r²SCAN run on YFe₄Al₈ intermetallic (I4/mmm, No. 139) finished: cell volume per atom = 14.6 Å3/atom
r2SCAN+U run on MnSiO3 (P21/c), (010) surface finished: surface formation energy = 0.91 J/m²
r2SCAN+rVV10 run on AuZn₂Bi intermetallic (P2₁/m, No. 11) finished: density ρ = 11.06 g/cc, energy above the lowest-energy combination of other phases = 27 meV atom⁻¹, crystal binding energy relative to isolated atoms = 2.55 eV atom⁻¹, density of states at the Fermi level = 0.24 per eV per atom
r²SCAN run on barium gold gallium sulfide (BaAu₃GaS₄) (P2₁/c, No. 14) finished: net spin moment = 0.00 μB/atom
r2SCAN+rVV10 run on niobium vanadium sulfide (NbVS₃) (P6₃22, No. 182) finished: ΔH_f = -1.35 eV atom⁻¹
r²SCAN run on Fe₇Al intermetallic (C2/m, No. 12), (011)-oriented surface finished: work function Φ = 4.74 eV
r²SCAN run on vanadium copper silicide (VCuSi) (Pnma, No. 62) finished: density ρ = 6.23 g/cc, energy above the lowest-energy combination of other phases = 59 meV atom⁻¹, crystal binding energy relative to isolated atoms = 4.73 eV atom⁻¹, density of states at the Fermi level = 0.29 per eV per atom
r2SCAN+U+rVV10 run on MnFe₆In₄AlO₁₈ (Pnnm, No. 58) finished: cell volume per atom = 11.2 Å3/atom
r2SCAN+U run on strontium manganese oxide (SrMn₃O₄) (Pmmm, No. 47) finished: largest site-resolved magnetic moment = 4.20 μ_B, magnetisation μ_0M = 0.00 T, energy by which FM order is favored over the best competing order = -95 meV per magnetic atom
r2SCAN+U run on indium tungsten oxide (In₃WO₆) (R3, No. 146) (remark: the magnetic order is undecided) finished: net spin moment = 0.00 μB/atom
r2SCAN+rVV10 run on FeSi₃P₅ (P1, No. 1) finished: ΔH_f = -0.22 eV atom⁻¹
r2SCAN+U run on indium titanium oxide (InTiO₃) (P-1, No. 2) finished: G-modulus = 68 GPa, Young's modulus (Y) = 181 GPa
r²SCAN run on CoZn intermetallic (R-3m, No. 166) finished: K_0 = 150 GPa
r²SCAN run on Co₃Rh₄Pt intermetallic (P4/mmm, No. 123) finished: largest site-resolved magnetic moment = 2.25 μ_B, magnetisation μ_0M = 1.05 T, spin polarization ratio at the Fermi energy (absolute value) = 18 %, energy by which FM order is favored over the best competing order = 42 meV per magnetic atom
PET-OMat, harmonic, on a structure that the potential relaxed and DFT didn't run on La4AsO2 (Cmcm) finished: minimum optical mode frequency at Γ from a machine-learning force field (MLFF, imaginary modes negative) = 38 1/cm, ML-potential frequency of the top Gamma-point phonon excluding the LO shift = 299 1/cm, lowest phonon frequency at cell-doubling wavevectors from a machine-learning potential (negative if imaginary) = 20 1/cm, most negative phonon frequency (MLIP, 0 if no imaginary modes) = 0 1/cm, highest phonon frequency from a machine-learned interatomic potential = 310 1/cm, MLIP-predicted mean phonon wavenumber = 147 1/cm
r²SCAN run on cobalt silver germanide (CoAgGe) (I4/mmm, No. 139) (remark: the magnetic order is undecided) finished: largest site-resolved magnetic moment = 1.51 μ_B, magnetisation μ_0M = 0.00 T, spin polarization ratio at the Fermi energy (absolute value) = 0.00 %, energy by which FM order is favored over the best competing order = -2 meV per magnetic atom
r2SCAN+rVV10 run on Cr2SnBi4 (P-1) finished: net spin moment = 0.01 μB/atom
r²SCAN run on Li3YMn2Zr2N6 (Pc) finished: net spin moment = 0.00 μB/atom
r2SCAN+rVV10 run on HfInPo (P4/nmm, No. 129) finished: cell volume per atom = 24.8 Å3/atom
HSE run on Cu₃BO₆ (Pnma, No. 62) finished: computed direct band gap = 1.70 eV
r²SCAN run on K2NaSbCl6 (P21/c), (100) surface finished: surface formation energy = 0.21 J/m²
r2SCAN+rVV10 run on NbVO₄F₂ (P-1, No. 2) finished: cell volume per atom = 12.2 Å3/atom
r²SCAN run on Mg2AlNbO6 (R3) finished: density ρ = 4.37 g/cc, energy above the lowest-energy combination of other phases = 52 meV atom⁻¹, crystal binding energy relative to isolated atoms = 6.09 eV atom⁻¹
r2SCAN+rVV10 run on indium sulfide (In₂S₃) (R3m, No. 160), nonmagnetic calculation finished: cell volume per atom = 23.9 Å3/atom; vs experiment: In2S3 (R-3c): volume = 21.83 Å³/atom (diffraction)